Simulation summary

Crystal & Space group & Method & Remark & Computed E_gap [eV] & experiment \\
\hline
MgZn2Se3 & Cc & DD-RSH-CAM with spin-orbit coupling & - & 3.4 & - \\
Pb3SiO8 & P3221 & r²SCAN & - & 0.0 & - \\
CdInSbSe & R3m & HSE06+D3 & - & 0.5 & - \\
PdIr2F9 & P321 & HSE06 & - & 0.5 & - \\
SiSe & Cmc21 & an optimally tuned hybrid with spin-orbit coupling & - & 1.3 & - \\
arsenopyrite-type FeAsTe & - & DD-r2SCANH with spin-orbit coupling & - & 1.2 & - \\
Ca2ZnGe2O7 & P-421m & r²SCAN & - & 3.7 & - \\
BiPS4 & Ibca & HSE06 & - & 2.3 & - \\
Ho3ScO6 & R-3 & HSE06 & 4f levels left out & 6.1 & - \\
ZnAl4As4Se & R3m & evGW0 & - & 2.5 & - \\
Zr3HgO & Pm-3m & r2SCAN+rVV10 & - & 0.0 & - \\
Fe21O23 & P1 & r2SCAN+U & - & 1.2 & - \\
cubic antiperovskite Ca3SbN & - & r2SCAN+rVV10 & - & 0.7 & - \\
Ba5Bi2O2 & P4/mmm & HSE06 & - & 0.7 & - \\
Dy5Se7 & C2/m & r²SCAN & 4f levels left out & 0.0 & - \\
BeCdSi2P4 & I-4 & r2SCAN+rVV10 & - & 1.6 & - \\
CaAg6Ge2 & P-3m1 & r2SCAN+rVV10 & - & 0.0 & - \\
Ba2B4Se13 & P21/c & HSE06 & - & 2.2 & - \\
Pd5InSe2 & I4/mmm & r2SCAN+rVV10 & - & 0.0 & - \\
ZrAuIn & F-43m & r²SCAN & - & 0.6 & - \\
lammerite (Cu3(AsO4)2) & P21/c & r2SCAN+U & - & 2.2 & - \\
ScPaS4 & R-3m & r2SCANh & - & 1.6 & - \\
Zn2Ge2As3P & C2 & r2SCAN+rVV10 & - & 1.0 & - \\
Rb2WO4 & C2/m & DD-RSH-CAM with spin-orbit coupling & - & 8.7 & - \\
Ca4ZrN4 & P-1 & HSE06 & - & 2.2 & - \\
orthorhombic perovskite TmFeO3 & - & HSE06 & 4f levels left out & 3.6 & - \\
Cr3GaC2 & P63/mmc & r²SCAN & - & 0.0 & - \\
ZnAl2Se4 & I-4 & DD-r2SCANH with spin-orbit coupling & - & 3.8 & band gap = 3.52 eV (13 K, optical energy gap) \\
La3Ir2O & C2/c & r²SCAN & - & 0.0 & - \\
Sc3TeI7 & P3m1 & HSE06 & - & 2.5 & - \\
L12 Pt3Sn & - & MS2 & - & 0.0 & - \\
cubic K3AlF6 & - & DD-RSH-CAM & - & 13.5 & - \\